DFT results

## PtW3Hf2 in R-3m
mBEEF results
mean atomic volume: 17 A^3/atom

## Ir2TiCaGe in I-4m2
PET-OMat-S (machine-learned potential) results
mean atomic volume: 19 A^3/atom

## TiAs in P6_3/mmc, P = 7.5 GPa
HSE06 results
mean atomic volume: 16 A^3/atom

## Pt5PdCo2 in I4/mmm, uniaxial strain ∥ [001]: -1.2%
EAM (force field) results
mean atomic volume: 14 A^3/atom

## In3RhMg2 in R-3m
PET-MAD-S 1.6 (machine-learned potential) results
mean atomic volume: 21 A^3/atom

## NaKC2 in Pmmn
r2SCAN results
mean atomic volume: 20 A^3/atom

## 4H-Ge in P63/mmc, +3.6% biaxial strain in the (11-20) plane
SCAN results
mean atomic volume: 24 A^3/atom
experiment: unstrained Ge (Fd-3m): volume 22.64 Å³/atom (298 K, diffraction)

## CuNi in Pm-3m
PET-OMat-S (machine-learned potential) results
mean atomic volume: 11 A^3/atom

## HgAuCuSiSe4 in I-4
HSE06 results
mean atomic volume: 24 A^3/atom

## SnAu in P2/m
PBEsol+D3(BJ) results
mean atomic volume: 20 A^3/atom
experiment: SnAu (P63/mmc): volume 22.35 Å³/atom (diffraction)

## Hf3TiN4 in P4/mmm
r2SCAN results
mean atomic volume: 11 A^3/atom

## AlP in P4_2/mnm, uniaxial strain ∥ [001]: -1.5%
PET-OMAD-S (machine-learned potential) results
mean atomic volume: 21 A^3/atom